First-principles data

We ran HSE06 on CoSi$_2$Al$_6$ (P$\bar{6}$2m, No. 189) and found that its calculated band gap is 0.00 eV.
We ran HSE06 on the sodium lithium tin oxide NaLiSnO$_3$ (C2, No. 5) and found that its calculated band gap is 3.94 eV.
When KB$_3$S$_5$ (P1, No. 1) is calculated with HSE06, the calculated band gap is 3.60 eV.
When the calcium beryllium germanide CaBeGe (F$\bar{4}$3m, No. 216) is calculated with TASK, the calculated band gap is 1.26 eV.
We ran HSE06 on the Sr-Ir-Pt-In compound Sr$_2$IrPtIn$_4$ (Amm2, No. 38) and found that its calculated band gap is 0.00 eV.
We ran LAK on zirconium monosilicide (Fm$\bar{3}$m, No. 225) and found that its calculated band gap is 0.00 eV. In experiments on ZrSi (phase not stated), the band gap is 0 eV (metallic, no gap).
When Sr$_4$Sb$_2$O (I4mm, No. 107) (cell parameters taken from Sr$_4$Bi$_2$O) is calculated with HSE06, the calculated band gap is 1.62 eV.
When indium(II) telluride-II (uniaxial [111] strain of -3%) is calculated with HSE06, the calculated band gap is 0.00 eV. Experimentally, unstrained InTe (I4/mcm) has a band gap of 0.22 eV (polycrystal, optical absorption).
When CsRbNaAlH6 (F-43m) is calculated with HSE06, the calculated band gap is 3.22 eV.
We ran HSE06+D3(BJ) on 1T-vanadium(IV) sulfide (remark: doubtful) and found that its calculated band gap is 0.30 eV.
We ran vdW-DF-cx on ordered Ba$_{0.5}$Sr$_{0.5}$TaO$_3$ (P4/mmm, No. 123) (+2.4% [001]/[110] shear strain) and found that its calculated band gap is 0.00 eV.
We ran HSE03 on the scandium palladium copper germanide ScPdCuGe$_2$ (I$\bar{4}$m2, No. 119) and found that its calculated band gap is 0.00 eV.
We ran PBEsol+DMFT on the Ta-Ir-Co compound Ta$_2$IrCo$_3$ (R$\bar{3}$m, No. 166) and found that its calculated band gap is 0.00 eV.
We ran PBEsol on ordered WSi$_{0.75}$Ge$_{1.25}$ (Imm2, No. 44) (under 15 GPa) and found that its calculated band gap is 0.00 eV.
When strontium disulfide (C2/c, No. 15) (cell parameters taken from SrSe$_2$) is calculated with HSE12, the calculated band gap is 2.97 eV. As measured, SrS2 (C2/c) has a band gap of 2.47 eV (nanostructure, diffuse reflectance).
We ran r2SCAN on CuPdAg4 (Pmmm) and found that its calculated band gap is 0.00 eV.
We ran HISS on the rubidium silver gold selenide RbAgAu$_2$Se$_2$ (C2/m, No. 12) and found that its calculated band gap is 2.28 eV.
When Cs$_2$P$_2$SO$_5$ (Imm2, No. 44) ((001) biaxial strain, ε = +2%) is calculated with HSE06, the calculated band gap is 5.55 eV.
When CaInCrF6 (P312) (on the lattice of CaInVF6) is calculated with HSE06, the calculated band gap is 4.63 eV.
We ran r2SCAN on bcc elemental potassium ((001) biaxial strain, ε = -2%) and found that its calculated band gap is 0.00 eV. When unstrained K (Im-3m) is measured, the band gap is 0 eV (a metal, no gap).
We ran HISS on the lanthanum iridium hydride LaIrH$_6$ (R$\bar{3}$m, No. 166) ((11$\bar{2}$0) biaxial strain, ε$_∥$ = +2.4%, ε$_⊥$ = 0) and found that its calculated band gap is 3.92 eV.
When the lead bismuth niobium oxide Pb$_2$BiNbO$_6$ (C2/m, No. 12) is calculated with DD-RSH-CAM, the calculated band gap is 3.11 eV.
When the gold indium silver antimonide Au$_2$InAg$_2$Sb (P$\bar{4}$m2, No. 115) is calculated with HSE06, the calculated band gap is 0.00 eV.
We ran HSE06 on the barium tungsten fluoride BaWF$_6$ (R$\bar{3}$m, No. 166) (cell parameters taken from BaPbF$_6$) (remark: doubtful: a missing or small moment may come from starting with too little spin, or none) and found that its calculated band gap is 1.50 eV.